Calculated properties

compound, space group, system, method, result, observed
orthorhombic barium disilicide, -, -, r²SCAN, lattice parameter a 9.048 Å; length of lattice vector b 6.751 Å; c-axis lattice parameter 11.60 Å, "a = 8.92, b = 6.75, c = 11.57 Å (diffraction, on the paper's own axes)"
AlCu₅, "P6̄2m, hexagonal", -, r²SCAN, lattice parameter a 4.431 Å; c-axis lattice parameter 4.179 Å; ρ 8.054 g/cc; average distance from each atom to its closest neighbor 2.554 Å; shortest interatomic distance d_min 2.551 Å, -
Sc3GaAl2N6, P3m1, "O substituting for N (site 6 of 6), 1 in 18", r²SCAN, lattice parameter a 3.302 Å; c-axis lattice parameter 15.99 Å; average bond length at the dopant site (4 nearest neighbors) 2.094 Å; ΔV_atom/V_atom 0.462 %, -
LaSe2, C2/m, "Sb substituting for Se (4-fold site), 1 in 20", PBEsol, lattice parameter a 7.233 Å; length of lattice vector b 13.86 Å; c-axis lattice parameter 4.231 Å; average bond length at the dopant site (4 nearest neighbors) 2.938 Å; ΔV_atom/V_atom -1.392 %, -
ordered NbW₀.₅Mo₁.₅, "Cmmm, orthorhombic", -, r²SCAN, lattice parameter a 4.525 Å; length of lattice vector b 13.57 Å; c-axis lattice parameter 6.396 Å; ρ 11.12 g/cc; average distance from each atom to its closest neighbor 2.750 Å; shortest interatomic distance d_min 2.735 Å, -
In₂Hf₄BN, "P3̄m1, trigonal", -, r²SCAN, lattice parameter a 3.345 Å; c-axis lattice parameter 14.72 Å; ρ 11.27 g/cc; average distance from each atom to its closest neighbor 2.490 Å; shortest interatomic distance d_min 2.266 Å, -
AlCr, "Fd3̄m, cubic", "Fe-for-Cr substitution, site fraction 1/16", r²SCAN, lattice parameter a 6.058 Å; average bond length at the dopant site (8 nearest neighbors) 2.598 Å; ΔV_atom/V_atom 1.061 %, -
Mg₅P₈, "C2/m, monoclinic", -, r²SCAN, lattice parameter a 6.419 Å; length of lattice vector b 11.11 Å; c-axis lattice parameter 7.028 Å, -